crystal	space group	theory	remark	result	measured
hexagonal MnSb3V2	P6_3/mmc, No. 194	r2SCAN meta-GGA	-	largest atom-resolved magnetic moment 3.51 Bohr magnetons; net magnetization 0.00 T; unsigned degree of spin polarisation at EF 0.0 %; E(lowest non-FM order) − E(FM) -23 meV per magnetic atom	-
CoMnFeF6	Cm	r2SCAN+U	-	largest atom-resolved magnetic moment 4.25 Bohr magnetons; net magnetization 0.62 T; E(lowest non-FM order) − E(FM) -12.8 meV per magnetic atom	-
rhombohedral Co9Cu2Ni6Y2	R-3m, No. 166	r2SCAN meta-GGA	-	largest atom-resolved magnetic moment 1.89 Bohr magnetons; net magnetization 0.87 T; unsigned degree of spin polarisation at EF 40 %; E(lowest non-FM order) − E(FM) 121 meV per magnetic atom	-
tetragonal As3KMn4	P4/mmm, No. 123	r2SCAN meta-GGA	-	largest atom-resolved magnetic moment 3.96 Bohr magnetons; net magnetization 0.00 T; E(lowest non-FM order) − E(FM) -387.7 meV per magnetic atom	-
orthorhombic Cs5GdS4	I222, No. 23	DFT (PBE)	-	largest atom-resolved magnetic moment 6.91 Bohr magnetons; net magnetization 0.18 T; E(lowest non-FM order) − E(FM) 0.0 meV per magnetic atom	-
rhombohedral F6FeSc	R-3, No. 148	r2SCAN+U	-	largest atom-resolved magnetic moment 4.12 Bohr magnetons; net magnetization 0.00 T; E(lowest non-FM order) − E(FM) -2 meV per magnetic atom	-
Ni2MnIn	Fm-3m	DFT (PBE)	-	largest atom-resolved magnetic moment 3.54 Bohr magnetons; net magnetization 0.89 T; unsigned degree of spin polarisation at EF 33 %; E(lowest non-FM order) − E(FM) 52 meV per magnetic atom	ordered moment = 3.7 μB (for Mn, 15 K, XMCD), net moment = 1.1 μB/atom
hexagonal BaO6Ru2	P6_3/mcm, No. 193	r2SCAN meta-GGA	-	largest atom-resolved magnetic moment 1.38 Bohr magnetons; net magnetization 0.00 T; E(lowest non-FM order) − E(FM) -255 meV per magnetic atom	-
rhombohedral NaNi2O4	R-3m, No. 166	r2SCAN+U	-	largest atom-resolved magnetic moment 1.65 Bohr magnetons; net magnetization 0.00 T; E(lowest non-FM order) − E(FM) -4 meV per magnetic atom	-
Cs2FeAuF6	P4/mmm	r2SCAN+U	-	largest atom-resolved magnetic moment 4.04 Bohr magnetons; net magnetization 0.00 T; E(lowest non-FM order) − E(FM) -45 meV per magnetic atom	-
monoclinic Cl4O4PbU2	P2_1/m, No. 11	r2SCAN+rVV10	the magnetic order is undecided	largest atom-resolved magnetic moment 0.84 Bohr magnetons; net magnetization 0.00 T; E(lowest non-FM order) − E(FM) 0.0 meV per magnetic atom	-
Rb3Ni2Br7	I4/mmm	r2SCAN meta-GGA	-	largest atom-resolved magnetic moment 1.48 Bohr magnetons; net magnetization 0.00 T; E(lowest non-FM order) − E(FM) -184 meV per magnetic atom	-
clinopyroxene CrGe2NaO6	-	r2SCAN+U	the magnetic order is undecided	largest atom-resolved magnetic moment 2.43 Bohr magnetons; net magnetization 0.31 T; E(lowest non-FM order) − E(FM) 0.0 meV per magnetic atom	-
monoclinic CdF2MnO	Cc, No. 9	r2SCAN+U	-	largest atom-resolved magnetic moment 4.12 Bohr magnetons; net magnetization 0.00 T; E(lowest non-FM order) − E(FM) -36.5 meV per magnetic atom	-
cubic AuHfMn2	Fm-3m, No. 225	r2SCAN meta-GGA	-	largest atom-resolved magnetic moment 3.59 Bohr magnetons; net magnetization 1.11 T; unsigned degree of spin polarisation at EF 42 %; E(lowest non-FM order) − E(FM) 33 meV per magnetic atom	-
triclinic Mn3O6V	P1, No. 1	r2SCAN+U	-	largest atom-resolved magnetic moment 4.08 Bohr magnetons; net magnetization 0.44 T; E(lowest non-FM order) − E(FM) -10 meV per magnetic atom	-
tetragonal AsTeU	I4/mmm, No. 139	r2SCAN meta-GGA	the magnetic order is undecided	largest atom-resolved magnetic moment 2.34 Bohr magnetons; net magnetization 0.36 T; unsigned degree of spin polarisation at EF 76 %; E(lowest non-FM order) − E(FM) 3 meV per magnetic atom	ordered moment = 1.29 μB (for U, neutron diffraction), saturation moment per atom = 0.43 μB (magnetization)
tetragonal Mn19O20Pb	I-4, No. 82	r2SCAN+U	-	largest atom-resolved magnetic moment 4.01 Bohr magnetons; net magnetization 0.11 T; E(lowest non-FM order) − E(FM) -167 meV per magnetic atom	-
tetragonal Au3Mn2	I4/mmm, No. 139	r2SCAN meta-GGA	-	largest atom-resolved magnetic moment 4.20 Bohr magnetons; net magnetization 0.00 T; unsigned degree of spin polarisation at EF 0.0 %; E(lowest non-FM order) − E(FM) -90 meV per magnetic atom	-
β-ClFe2H3O3	-	r2SCAN meta-GGA	-	largest atom-resolved magnetic moment 3.46 Bohr magnetons; net magnetization 0.00 T; E(lowest non-FM order) − E(FM) -51 meV per magnetic atom	-
tetragonal Fe2LiS4V	P-42m, No. 111	r2SCAN+rVV10	-	largest atom-resolved magnetic moment 2.87 Bohr magnetons; net magnetization 0.00 T; E(lowest non-FM order) − E(FM) -69 meV per magnetic atom	-
monoclinic CrO6SbSr2	C2/m, No. 12	r2SCAN meta-GGA	-	largest atom-resolved magnetic moment 2.41 Bohr magnetons; net magnetization 0.00 T; E(lowest non-FM order) − E(FM) -1 meV per magnetic atom	CrO6SbSr2 (P-1): ordered moment = 2.368 μB (for Cr, 2 K, neutron powder diffraction)
Na3CuMn2S4	I-42m	DFT (PBE)	-	largest atom-resolved magnetic moment 3.97 Bohr magnetons; net magnetization 0.00 T; E(lowest non-FM order) − E(FM) -139 meV per magnetic atom	-
monoclinic FO4V2	C2/c, No. 15	r2SCAN meta-GGA	-	largest atom-resolved magnetic moment 0.62 Bohr magnetons; net magnetization 0.16 T; E(lowest non-FM order) − E(FM) 5.1 meV per magnetic atom	-